Crystal  Symmetry  System  Functional  Remark  Result  lab value
Cs2PbHgCl6  Fm-3m  -  TASK  -  theoretical lowest direct band-gap energy E_dir 2.999 eV  -
Ba3InO4F  I4/mcm  -  HSE  -  theoretical lowest direct band-gap energy E_dir 4.779 eV  -
C18H12As4  P-1  -  HSE06+D3(BJ)  doubtful: the cells may differ in a second way, such as a distortion that only some of them made, so their differences needn't come from the stated change  theoretical lowest direct band-gap energy E_dir 1.815 eV; hole conductivity effective mass (directional harmonic mean) 0.855 m0  -
Ag3AuO6  P1  -  GGA-PBEsol  -  theoretical lowest direct band-gap energy E_dir 0.667 eV  -
Ca3HfTiO7  I4mm  at 8 GPa  HSE  -  theoretical lowest direct band-gap energy E_dir 3.786 eV  -
TiPt2S2Se4  P3m1  in the unit cell of HfPt2S2Se4  HSEsol  -  theoretical lowest direct band-gap energy E_dir 0.502 eV  -
KSrCO3F  P-6m2  (0001)-plane biaxial strain: -3%  GW (G0W0 from PBE)  -  theoretical lowest direct band-gap energy E_dir 6.845 eV  unstrained KSrCO3F (P-6m2): optical gap = 6.36 eV (single crystal, UV transmission cut-off wavelength)
BaSrTi2Sn4O12  I4mm  (001)-plane biaxial strain: -2%  evGW0@r2SCAN  -  theoretical lowest direct band-gap energy E_dir 3.517 eV  -